SG4 run on LuC2 [C2/m] finished: electronic density of states near the Fermi level (within about 0.2 eV) = 0.109 states/eV per atom
DFT (PBEsol) run on USbBi [#129] finished: volume per atom = 27.2 A^3/atom
HSE06 hybrid DFT run on willemite-type Zn2GeO4, -1% [0001] uniaxial strain finished: calculated smallest direct gap = 4.051 eV, strain energy per atom = 0.750 meV atom⁻¹, uniaxial stress σ (positive in tension) = -1.770 GPa [expt.: unstrained Zn2GeO4 (willemite, R-3): band gap = 4.6 eV]
BLYP run on Ti4CoCu3 [Pmm2] finished: electronic density of states near the Fermi level (within about 0.2 eV) = 1.165 states/eV per atom, spin polarization around the Fermi energy = 1.44 %, largest local spin magnetic moment μ_spin = 0.070 μ_B
r²SCAN+D3(BJ)-ATM run on C16H4Cl4N4 [#2], under 2 GPa pressure finished: volume per atom = 11.3 A^3/atom [expt.: C16H4Cl4N4 (P-1) at ambient pressure: volume = 12.89 Å³/atom (296 K, diffraction)]
HSE06 hybrid DFT run on 33R-SiC [#160], +2.4% biaxial strain parallel to (10-10), zero out-of-plane strain finished: calculated smallest direct gap = 4.093 eV [expt.: unstrained SiC (cubic, F-43m): smallest direct gap = 6.0 eV (300 K)]
DFT (PBEsol) run on Heusler NbCo2Al [#225], parallel spin alignment finished: electronic density of states near the Fermi level (within about 0.4 eV) = 0.534 states/eV per atom, spin polarization around the Fermi energy = 12.01 %, largest local spin magnetic moment μ_spin = 0.989 μ_B [expt.: NbCo2Al (Fm-3m): ordered moment = 0.67 μB (for Co)]
r2SCAN meta-GGA run on YPt2Si [#194] finished: crystallographic density D_x = 11.62 g/cc, average distance from each atom to its closest neighbor = 2.644 Å, lattice constant a = 4.235 Å, unit-cell edge length c = 9.334 Å, average nearest-neighbor distance at the 6-coordinate Si site = 2.547 Å
r²SCAN+D4 run on LaLuAsBi [#160] finished: calculated VBM–CBM gap = 0.00 eV
MACE-MPA-0 (machine-learned potential) run on IrPdSi2 [#26] finished: lowest optical phonon frequency at Γ (imaginary shown as negative) = 67.17 cm⁻¹
DFT (PBEsol) run on TiCoP [#216] finished: calculated smallest direct gap = 2.216 eV
r2SCAN meta-GGA run on Nb3Pd [#223] finished: bulk modulus K = 195 GPa
HSE06+D3 run on C6F4I2 [P21/c], at 1.5 GPa finished: volume per atom = 16.4 A^3/atom [expt.: C6F4I2 (P21/c) at ambient pressure: volume = 17.39 Å³/atom (180 K, diffraction)]
rev-vdW-DF2 run on SnZnO2 [#11] finished: calculated VBM–CBM gap = 1.12 eV
vdW-DF3-opt1 run on Pd5Ge [#67] finished: electronic density of states near the Fermi level (within about 0.4 eV) = 0.813 states/eV per atom
r²SCAN+D3(BJ) run on CN6O [#62] (remark: doubtful) finished: harmonic mean of the directional hole effective masses = 3.020 m_e